First-principles data

[r2SCAN meta-GGA] ZrNbAl6 [P4/mmm]: magnetic moment = 0.00 μB per atom
[r²SCANh] Ga24GeSi5O48 [P2/m]: calculated band gap including spin-orbit coupling = 4.35 eV, density ρ = 5.42 g/cm³, energy relative to competing phases = 55 meV/atom
[DD-r²SCANH with spin-orbit coupling] AgSbP2Te6 [R-3]: difference between the lowest direct and fundamental band gaps (E_dir − Eg) in DD-r2SCANH = 0.14 eV
[r²SCAN+rVV10] Sr2NbMoO6 [C2/m], (111)-oriented surface: specific surface energy = 1.70 J/m^2
[r2SCAN meta-GGA] ZrTi2Ga4 [I4/mmm]: mean linear thermal expansion coefficient at 300 K within the full quasi-harmonic approximation (r2SCAN) = 11.8 ×10⁻⁶ K⁻¹, percentage of the positive CTE contribution offset by negative-Grüneisen modes at 300 K (r2SCAN) = 0.00 %
[HSEsol] CsHgSbSe3 [Cmc21], non-spin-polarized: calculated direct band gap = 1.58 eV, density ρ = 5.99 g/cm³; vs experimental value: CsHgSbSe3 (Cmcm): band gap = 1.6 eV (powder, diffuse reflectance)
[r2SCAN meta-GGA] orthorhombic In2Mo3O12, C_{i}: binding energy Eb of one inserted C atom = -3.42 eV, volume occupied by a single inserted C atom = -29.9 Å^3, ΔM_tot of the cell on adding one C atom = 2 μB
[r2SCAN meta-GGA] Rb24Pb7AsF48 [P1]: cell volume per atom = 20.1 Å³ per atom
[r2SCAN meta-GGA] WRu2 [Immm]: ΔEf = 0.12 eV/atom
[r2SCAN meta-GGA] K2O2 [Cmce], no spin: cell volume per atom = 18.8 Å³ per atom; vs experimental value: K2O2 (Cmce): volume = 19.10 Å³/atom (diffraction)
[r2SCAN meta-GGA] PrTa3O9 [P21/m]: rigidity modulus = 92 GPa, tensile modulus = 229 GPa
[r2SCAN meta-GGA] Tl2PbZrSe4 [C2/c]: density ρ = 7.38 g/cm³, energy relative to competing phases = -10 meV/atom, cohesive energy Ec = 3.82 eV/atom
[r²SCAN+rVV10] Cu4SiP8 [I41/a], (100)-oriented surface: specific surface energy = 1.02 J/m^2
[r2SCAN meta-GGA] CaBe2N2 [I4/mcm], (001)-oriented surface: specific surface energy = 1.09 J/m^2
[r2SCAN meta-GGA] Hf3InN [Cmcm], single niobium impurity atom: solution energy of Nb = 0.27 eV, Nb dissolution enthalpy under solute-saturated conditions = 0.27 eV, misfit volume of Nb = -2.8 Å^3
[r²SCAN+rVV10] AgCu2AsSe4 [I-42m]: density ρ = 5.80 g/cm³, energy relative to competing phases = 16 meV/atom, cohesive energy Ec = 3.31 eV/atom, DOS(EF) = 0.04 per eV per atom